DFT results

| compound | symmetry | case | measured | theory | remark | magnetic moment [Bohr magnetons per atom] |
|---|---|---|---|---|---|---|
| Y3CoZn2 | P4/mmm, no. 123 | - | - | LDA | - | 0.0 |
| Fe5Pt4Ni | Pmmm, no. 47 | +3.6% (001) biaxial strain | - | HSE06 | - | 1.9 |
| GeCu2O4 | C2/c, no. 15 | -1% (110) biaxial strain | - | PBEsol | doubtful: it relaxed to a cell whose proportions differ from the given one's by over 8% | 0.0 |
| Pd9NiSb2 | P4/mmm, no. 123 | - | - | r²SCAN | - | 0.1 |
| NbFeAs | P-62m, no. 189 | - | - | HSE06 | not the ground state; doubtful: it relaxed to a cell whose proportions differ from the given one's by over 8% | 0.9 |
| Co5Ge3 | Cmmm, no. 65 | +2.4% (010) biaxial strain | - | GAM | - | 0.3 |
| Cu3Co2PtNi2 | Fmmm | - | - | HSE06 | doubtful: it relaxed to a cell whose proportions differ from the given one's by over 8% | 0.8 |
| Pd3Ni13 | P-6m2, no. 187 | under an applied pressure of 2.5 GPa | - | SOGGA | - | 0.6 |
| NiGeF4 | C2/c | at 3 GPa | - | LDA | - | 0.3 |
| Nb2FeNi9 | P4/mmm, no. 123 | - | - | r²SCAN | - | 0.4 |
| Fe2Pt2PdNi2 | C2/m, no. 12 | under uniaxial strain of +1% in the [001] direction, other dimensions fixed | - | PBEsol | - | 1.2 |
| CrPt | Pmma, no. 51 | biaxially strained by -3% in the (001) plane, cell otherwise fixed | - | r²SCAN | - | 0.0 |
| Sc4NiIn3 | P4/mmm | spins alternating (100) planes | - | SOGGA11 | - | 0.0 |
| BaCaRh2O8 | C2 | - | - | r²SCAN | - | 0.2 |
| HfFeHg4 | F-43m | - | - | HSE06 | - | 0.3 |
| RbNiF6 | R-3m, no. 166 | - | - | LDA | - | 0.1 |
| La2MnAlO6 | P4/mmm, no. 123 | - | - | HISS | - | 0.4 |
| D019 MoCo3 | - | +0.5% (0001) biaxial strain | - | r²SCAN | - | 0.4 |
| Cr3Zn3O8 | R-3m, no. 166 | uud state | - | r²SCAN | - | 0.2 |
| Mn3CuAl4 | Pmmm, no. 47 | -2.4% (001) biaxial strain | - | BLYP | - | 0.6 |
| Ba2CoB2O6 | R-3m, no. 166 | +3.6% (0001) biaxial strain | - | LDA | - | 0.3 |
| Fe6InGe | P4/mmm, no. 123 | shear strain of +4.5% between the [110] and [001] directions | - | r²SCAN | - | 1.9 |
| BaVCoP2 | I-4m2, no. 119 | lattice parameters set to SrVCoP2 values | - | PBEsol | - | 0.1 |
| GdNaS2 | R-3m, no. 166 | - | saturation moment per atom 1.8 μB (powder, 0.5 K, SQUID magnetometry) | PBEsol+U+SOC | - | 1.7 |
| Sr2RhMnN | P4/mmm, no. 123 | - | - | PBEsol | - | 0.8 |
| NbCo4Pt | F-43m | -1.5% biaxial strain in the (001) plane | - | GAM | - | 1.0 |
| FePtCu | Imm2 | spins up-up-down | - | r²SCAN | - | 0.4 |
| PuPd2Si2 | I4/mmm, no. 139 | - | - | LDA (VWN) | - | 0.0 |
| MnFe5Co2 | Pmmm | on the lattice of MnFe5Pd2 | - | PBEsol | - | 2.4 |
| Pd4Ni4Pt | I4/mmm, no. 139 | - | - | HSE12s | doubtful: the cells may be in different spin or electronic states, so their differences needn't come from the stated change | 0.7 |
| VClBr3 | Pmn21 | at 2 GPa | - | mBEEF | - | 0.2 |
| CrAu5 | C2/m, no. 12 | ε_[001] = -2%, uniaxial | - | PBEsol | - | 0.0 |